crystal; space group; system; expt.; functional; remark; result
anatase-type ZrO2; I4_1/amd, no. 141; (110) slab, 5.6 Å thick film; bulk ZrO2 (P21/c): band gap = 5.5 eV; HSE06@PBE; -; computed band gap 5.85 eV
WC-type NbN; -; S at the N position, dopant: S, 12.5%; -; DFT-PBEsol; -; density of states within about 0.4 eV of the Fermi level 0.170 states/eV per atom
CoCu5 intermetallic; P2/m, no. 10; -; -; DFT-PBEsol; -; "density of states within about 0.2 eV of the Fermi level 0.543 states/eV per atom; spin polarisation near the Fermi level -37.85 %; largest spin moment on one atom 1.335 μB"
SnGeSi2O8; Cmmm, no. 65; neutral Ge on the Si site, 24-atom cell, chemical potentials of the pure elements; -; MACE-MPA-0+D3(BJ) (machine-learned potential); -; formation energy 2.82 eV
ordered Ta0.25Nb0.75P; C2, no. 5; neutral P on the Ta site, 32-atom cell, chemical potentials of the pure elements; -; DFT (r2SCAN); -; formation energy 4.66 eV
niobium sulfide Nb3S4; P6_3/m, no. 176; neutral interstitial C atom, Nb-rich case, periodic cell with 28 atoms; -; DFT-PBEsol; doubtful: it includes the strain energy of another functional's geometry; formation energy 2.69 eV
In3GaP4; Amm2; Ti substituting for In (site 2 of 2), 1 in 12; -; DFT (r2SCAN); doubtful: it includes the strain energy of another functional's geometry; substitution energy -0.25 eV
Ni2In3 intermetallic; P-3m1, no. 164; (0001) slab, 5.3 Å thick film; -; DFT-PBE; -; work function 4.12 eV